{"compound": "monoclinic CuSeF", "space_group": "C2/m, no. 12", "method": "r2SCAN+rVV10", "Cu-projected ⟨ωph⟩ [cm^-1]": 158, "Se-projected ⟨ωph⟩ [cm^-1]": 148, "F-projected ⟨ωph⟩ [cm^-1]": 235}
{"compound": "olivine-type Ca₂GeS₄", "method": "r2SCAN+rVV10", "Ca-projected ⟨ωph⟩ [cm^-1]": 179, "Ge-projected ⟨ωph⟩ [cm^-1]": 212, "S-projected ⟨ωph⟩ [cm^-1]": 235}
{"compound": "tetragonal silver zinc tin sulfide", "space_group": "I4̄2m, no. 121", "method": "DFT-r2SCAN", "Ag-projected ⟨ωph⟩ [cm^-1]": 67, "Zn-projected ⟨ωph⟩ [cm^-1]": 139, "Sn-projected ⟨ωph⟩ [cm^-1]": 142, "S-projected ⟨ωph⟩ [cm^-1]": 250}
{"compound": "monoclinic Sr₅CaTe₆", "space_group": "C2/m, no. 12", "method": "r2SCAN+rVV10", "Sr-projected ⟨ωph⟩ [cm^-1]": 108, "Ca-projected ⟨ωph⟩ [cm^-1]": 145, "Te-projected ⟨ωph⟩ [cm^-1]": 90}
{"compound": "monoclinic Ti(SeO₃)₂", "space_group": "P2₁/c, no. 14", "method": "DFT-r2SCAN", "Ti-projected ⟨ωph⟩ [cm^-1]": 299, "Se-projected ⟨ωph⟩ [cm^-1]": 253, "O-projected ⟨ωph⟩ [cm^-1]": 424}
{"compound": "tetragonal Ag₂CuAsS₄", "space_group": "I4̄, no. 82", "method": "DFT-r2SCAN", "Ag-projected ⟨ωph⟩ [cm^-1]": 66, "Cu-projected ⟨ωph⟩ [cm^-1]": 115, "As-projected ⟨ωph⟩ [cm^-1]": 203, "S-projected ⟨ωph⟩ [cm^-1]": 242}
{"compound": "tetragonal HfP₂S₆", "space_group": "P4₂/m, no. 84", "method": "DFT-r2SCAN", "Hf-projected ⟨ωph⟩ [cm^-1]": 105, "P-projected ⟨ωph⟩ [cm^-1]": 413, "S-projected ⟨ωph⟩ [cm^-1]": 250}
{"compound": "monoclinic Mg₅Al₇O₁₆", "space_group": "P2/m, no. 10", "method": "DFT-r2SCAN", "⟨ωph⟩ [cm^-1]": 443, "θD (from mean phonon frequency) [K]": 849, "width of the widest forbidden frequency range between phonon bands [cm^-1]": 12, "zero-point energy correction [meV/atom]": 82.3, "constant-volume specific heat (Cv, 298 K) [kJ/(kg K)]": 0.847}
{"compound": "CrAsO4", "space_group": "Imma", "method": "r2SCAN+U", "Cr-projected ⟨ωph⟩ [cm^-1]": 317, "As-projected ⟨ωph⟩ [cm^-1]": 328, "O-projected ⟨ωph⟩ [cm^-1]": 491}
{"compound": "monoclinic thallium(I) molybdate", "space_group": "C2, no. 5", "method": "DFT-r2SCAN", "Tl-projected ⟨ωph⟩ [cm^-1]": 46, "Mo-projected ⟨ωph⟩ [cm^-1]": 279, "O-projected ⟨ωph⟩ [cm^-1]": 380}
{"compound": "ScRhSi2", "space_group": "Pnma", "method": "DFT-r2SCAN", "Sc-projected ⟨ωph⟩ [cm^-1]": 221, "Rh-projected ⟨ωph⟩ [cm^-1]": 171, "Si-projected ⟨ωph⟩ [cm^-1]": 305}
{"compound": "triclinic AgCu₂RuF₈", "space_group": "P1̄, no. 2", "method": "DFT-r2SCAN", "⟨ωph⟩ [cm^-1]": 247, "θD (from mean phonon frequency) [K]": 475, "width of the widest forbidden frequency range between phonon bands [cm^-1]": 9, "zero-point energy correction [meV/atom]": 46.0, "constant-volume specific heat (Cv, 298 K) [kJ/(kg K)]": 0.530}
{"compound": "orthorhombic nickel selenate", "space_group": "Cmcm, no. 63", "method": "r2SCAN+U", "Ni-projected ⟨ωph⟩ [cm^-1]": 210, "Se-projected ⟨ωph⟩ [cm^-1]": 343, "O-projected ⟨ωph⟩ [cm^-1]": 471}
{"compound": "tetragonal CaYMo₂O₈", "space_group": "I4̄, no. 82", "method": "r2SCAN+U", "Ca-projected ⟨ωph⟩ [cm^-1]": 213, "Y-projected ⟨ωph⟩ [cm^-1]": 176, "Mo-projected ⟨ωph⟩ [cm^-1]": 261, "O-projected ⟨ωph⟩ [cm^-1]": 435}
{"compound": "PX-phase lead titanium oxide", "method": "DFT-r2SCAN", "Pb-projected ⟨ωph⟩ [cm^-1]": 79, "Ti-projected ⟨ωph⟩ [cm^-1]": 330, "O-projected ⟨ωph⟩ [cm^-1]": 395}
{"compound": "LaBi2O4I", "space_group": "P4/mmm", "method": "DFT-r2SCAN", "La-projected ⟨ωph⟩ [cm^-1]": 140, "Bi-projected ⟨ωph⟩ [cm^-1]": 105, "O-projected ⟨ωph⟩ [cm^-1]": 354, "I-projected ⟨ωph⟩ [cm^-1]": 68}
{"compound": "orthorhombic rhenium dioxide", "observed": "Debye temperature 560 K (by low-temperature heat capacity, on a single crystal)", "method": "DFT-r2SCAN", "⟨ωph⟩ [cm^-1]": 427, "θD (from mean phonon frequency) [K]": 818, "width of the widest forbidden frequency range between phonon bands [cm^-1]": 60, "zero-point energy correction [meV/atom]": 79.3, "constant-volume specific heat (Cv, 298 K) [kJ/(kg K)]": 0.240}
{"compound": "orthorhombic SrZnZr₂N₄", "space_group": "Cmcm, no. 63", "method": "DFT-r2SCAN", "Sr-projected ⟨ωph⟩ [cm^-1]": 142, "Zn-projected ⟨ωph⟩ [cm^-1]": 221, "Zr-projected ⟨ωph⟩ [cm^-1]": 188, "N-projected ⟨ωph⟩ [cm^-1]": 461}
{"compound": "Ga-1212 (Sr₂YCu₂GaO₇)", "method": "DFT-r2SCAN", "Sr-projected ⟨ωph⟩ [cm^-1]": 135, "Y-projected ⟨ωph⟩ [cm^-1]": 172, "Cu-projected ⟨ωph⟩ [cm^-1]": 226, "Ga-projected ⟨ωph⟩ [cm^-1]": 246, "O-projected ⟨ωph⟩ [cm^-1]": 389}
{"compound": "cubic Ba₃Zn₅In₂O₁₁", "space_group": "F4̄3m, no. 216", "method": "DFT-r2SCAN", "Ba-projected ⟨ωph⟩ [cm^-1]": 96, "Zn-projected ⟨ωph⟩ [cm^-1]": 193, "In-projected ⟨ωph⟩ [cm^-1]": 173, "O-projected ⟨ωph⟩ [cm^-1]": 391}
{"compound": "monoclinic MgMn₂WO₆", "space_group": "P2₁/c, no. 14", "method": "r2SCAN+U", "Mg-projected ⟨ωph⟩ [cm^-1]": 325, "Mn-projected ⟨ωph⟩ [cm^-1]": 171, "W-projected ⟨ωph⟩ [cm^-1]": 183, "O-projected ⟨ωph⟩ [cm^-1]": 433}
{"compound": "cubic TiAuAl", "space_group": "F4̄3m, no. 216", "method": "DFT-r2SCAN", "Ti-projected ⟨ωph⟩ [cm^-1]": 238, "Au-projected ⟨ωph⟩ [cm^-1]": 115, "Al-projected ⟨ωph⟩ [cm^-1]": 271}
{"compound": "tetragonal tantalum phosphide", "space_group": "I4₁md, no. 109", "method": "DFT-r2SCAN", "⟨ωph⟩ [cm^-1]": 258, "θD (from mean phonon frequency) [K]": 494, "width of the widest forbidden frequency range between phonon bands [cm^-1]": 121, "zero-point energy correction [meV/atom]": 47.9, "constant-volume specific heat (Cv, 298 K) [kJ/(kg K)]": 0.204}
{"compound": "orthorhombic Ca₂AuN", "space_group": "Cmcm, no. 63", "method": "DFT-r2SCAN", "Ca-projected ⟨ωph⟩ [cm^-1]": 203, "Au-projected ⟨ωph⟩ [cm^-1]": 56, "N-projected ⟨ωph⟩ [cm^-1]": 358}
{"compound": "MnCr2Se3S", "space_group": "Cm", "method": "DFT-r2SCAN", "Mn-projected ⟨ωph⟩ [cm^-1]": 138, "Cr-projected ⟨ωph⟩ [cm^-1]": 222, "Se-projected ⟨ωph⟩ [cm^-1]": 153, "S-projected ⟨ωph⟩ [cm^-1]": 258}
{"compound": "tetragonal Ag₂ZnSiO₄", "space_group": "I4̄, no. 82", "method": "DFT-r2SCAN", "Ag-projected ⟨ωph⟩ [cm^-1]": 72, "Zn-projected ⟨ωph⟩ [cm^-1]": 183, "Si-projected ⟨ωph⟩ [cm^-1]": 563, "O-projected ⟨ωph⟩ [cm^-1]": 467}
{"compound": "trigonal SrMg₅P₄", "space_group": "P3̄m1, no. 164", "method": "DFT-r2SCAN", "Sr-projected ⟨ωph⟩ [cm^-1]": 119, "Mg-projected ⟨ωph⟩ [cm^-1]": 234, "P-projected ⟨ωph⟩ [cm^-1]": 243}
{"compound": "orthorhombic Mg₃MoN₃", "space_group": "Cmcm, no. 63", "method": "DFT-r2SCAN", "Mg-projected ⟨ωph⟩ [cm^-1]": 288, "Mo-projected ⟨ωph⟩ [cm^-1]": 208, "N-projected ⟨ωph⟩ [cm^-1]": 491}
{"compound": "Sr7CaPt2O12", "space_group": "R32", "method": "DFT-r2SCAN", "Sr-projected ⟨ωph⟩ [cm^-1]": 146, "Ca-projected ⟨ωph⟩ [cm^-1]": 255, "Pt-projected ⟨ωph⟩ [cm^-1]": 190, "O-projected ⟨ωph⟩ [cm^-1]": 387}
{"compound": "monoclinic K₂Sb₄O₁₁", "space_group": "C2/m, no. 12", "method": "DFT-r2SCAN", "K-projected ⟨ωph⟩ [cm^-1]": 76, "Sb-projected ⟨ωph⟩ [cm^-1]": 240, "O-projected ⟨ωph⟩ [cm^-1]": 464}
{"compound": "CaS2O7", "space_group": "P-1", "method": "DFT-r2SCAN", "Ca-projected ⟨ωph⟩ [cm^-1]": 219, "S-projected ⟨ωph⟩ [cm^-1]": 676, "O-projected ⟨ωph⟩ [cm^-1]": 510}
{"compound": "triclinic MnAlO₃", "space_group": "P1̄, no. 2", "method": "r2SCAN+U", "Mn-projected ⟨ωph⟩ [cm^-1]": 284, "Al-projected ⟨ωph⟩ [cm^-1]": 411, "O-projected ⟨ωph⟩ [cm^-1]": 490}